Simulation summary

PBE0 run on Lu7YInAl7O24 (P-1) finished: average volume per atom = 10.3 Å³/atom
r2SCAN+U+rVV10 run on triclinic Cu₂B₂O₅ (No. 2) finished: average volume per atom = 9.6 Å³/atom
r²SCAN run on cubic LuSc₃As₄ (No. 221) finished: average volume per atom = 21.2 Å³/atom
r²SCAN run on trigonal Ca₂ZnAl₂GeSi₂ (No. 156) finished: average volume per atom = 21.4 Å³/atom
r²SCAN run on orthorhombic CsK₃Mg₄F₁₂ (No. 63) finished: average volume per atom = 13.5 Å³/atom
r²SCAN run on tetragonal Na₁₄Li (No. 136) finished: average volume per atom = 36.9 Å³/atom
r²SCAN run on triclinic Bi₂O₃ (No. 2), spin-paired calculation finished: average volume per atom = 18.0 Å³/atom; vs observed: Bi2O3 (P-421c): volume 16.91 Å³/atom (diffraction)
r²SCAN run on tetragonal Li₂CdSiSe₄ (No. 113) finished: average volume per atom = 24.5 Å³/atom
r²SCAN run on monoclinic La₃AgO₆ (No. 10) finished: average volume per atom = 15.5 Å³/atom
r²SCAN run on Co3Ni4Ga5 (P-3m1) finished: average volume per atom = 11.8 Å³/atom
r²SCAN run on MnCu3Sb2 (P4mm) finished: average volume per atom = 17.1 Å³/atom
r2SCAN+U run on MgNi2O3 (P4/mmm) finished: average volume per atom = 9.2 Å³/atom